B20-type MnGe / DFT-PBEsol / lattice constant a: 4.683 Å / density: 8.249 g/cm³ / mean distance to the nearest neighbour: 2.387 Å [measured: a = 4.795 Å (B20 (FeSi type), X-ray powder diffraction)]
Mn$_3$LiKO$_7$ (space group #69) / PBE+U / volume: 11 Å³ per atom
ZnIn2S4 (space group I41/amd), on the lattice of ZnMn2S4 / DFT-PBEsol / mean distance to the nearest neighbour: 2.185 Å / mean distance from the In site to its 6 nearest neighbours: 2.402 Å
Ge$_5$SiN$_8$ (space group #166) / RPBE / mean electron mass: 0.21 electron masses
zinc-blende GaAs (space group F-43m), +2% biaxial strain in the (110) plane, other dimensions held / Tersoff (force field) (remark: without LO-TO splitting) / top optical phonon: 332 cm⁻¹ [measured: unstrained GaAs (F-43m): highest zone-centre phonon 267.5 cm⁻¹ (zone-centre TO phonon)]
Bi$_3$Ba$_4$NaO (space group #140), uniaxially strained by +2% along [001] / DFT (LDA) / calculated smallest direct gap: 0.621 eV
Sb$_2$RuFeO$_6$ (space group #146) / revTPSS / calculated band gap: 0.0 eV
VTa$_3$O$_{10}$ (space group #6) / revPBE+D3(BJ)-ATM / calculated band gap: 1.5 eV